DFT results

Q: What does DFT (PBE) give for NiNbO4 in Immm (using the FeNbO4 cell parameters)?
A: The total magnetic moment per atom is 0.01 Bohr magnetons per atom.

Task: estimate the DFT (PBEsol) result for TaNiSi in F-43m.
Answer: ΔEf -0.38 eV atom⁻¹

Task: estimate the DFT (PBEsol) result for B1 InN (-0.75% isotropic strain within the (001) plane).
Answer: total energy per atom referenced to zero strain 1.476 meV per atom and avg. in-plane stress (+ = tension) -2.372 GPa

Task: estimate the PET-OMat-S (machine-learned potential) result for TaNbC in P3m1 (P3m1-type order, 17% pairs of dissimilar atoms).
Answer: total energy minus that of the P3m1 configuration in which 33% of pairs are unlike 2.124 meV per atom

Task: estimate the MACE-MPA-0 (machine-learned potential) result for Y6GaAlN8 in P3m1.
Answer: B0 99 GPa

Task: estimate the DFT (r2SCAN) result for TaFe3 in Fm-3m.
Answer: total magnetic moment per atom 1.44 Bohr magnetons per atom

Q: What does DFT (r2SCAN) give for Cd2SSe in P-6m2 (+2.4% isotropic strain within the (0001) plane)?
A: The out-of-plane strain ε⊥ for the (0001) orientation is -1.821 %.

Task: estimate the MACE-MPA-0 (machine-learned potential) result for CuSb4 in Ccce.
Answer: atomic volume 25.5 Å³ per atom

Q: What does DFT (PBE) give for GdScF6 in P-3m1?
A: The D_calc is 4.638 g/cm3, the average nearest-neighbor distance is 2.191 Å, the lattice parameter along the a axis is 3.916 Å, the cell parameter along the c axis is 8.523 Å and the average distance from the Gd site to its 8 nearest neighbors is 2.309 Å.

Q: What does DFT (PBEsol) give for Ag2MgHgAs2S6 in P1 (+0.75% uniaxial strain along [100])?
A: The effective mass of electrons is 0.43 mₑ.

Task: estimate the DFT (PBEsol) result for PdNi3Ge4 in Pm.
Answer: lattice parameter along the a axis 5.425 Å, b 3.470 Å, cell parameter along the c axis 5.875 Å, D_calc 8.605 g/cm3, average nearest-neighbor distance 2.363 Å and cell angle beta (conventional cell) 90.22 deg

Q: What does DFT (PBEsol) give for 2H-CuGaO2 (+1% isotropic strain within the (0001) plane) (remark: without LO-TO splitting)?
A: The top zone-centre optical mode is 744 cm^-1.
When unstrained CuGaO2 (rhombohedral delafossite, R-3m) is measured, the highest zone-centre phonon is 729 cm⁻¹ (Raman spectroscopy).

Q: What does DFT (LDA) give for ScVAs2Br2 in Pm (remark: doubtful)?
A: The directionally averaged hole effective mass (harmonic mean) is 1.920 mₑ.

Q: What does DFT (r2SCAN) give for HfTiS4 in P-4m2?
A: The theoretical energy gap is 0.50 eV.

Task: estimate the DFT (PBEsol) result for NaVS2 in C2/m (+4.5% isotropic strain within the (001) plane).
Answer: total magnetic moment per atom 0.00 Bohr magnetons per atom

Q: What does Stillinger-Weber (force field) give for Cd6S3Se2Te in P31m?
A: The G_Hill is 33.02 GPa, the isotropic Young's modulus in the Voigt–Reuss–Hill (VRH) scheme is 82.57 GPa, the C11 is 101.0 GPa, the C12 is 34.42 GPa, the C13 is 29.98 GPa and the C33 is 105.4 GPa.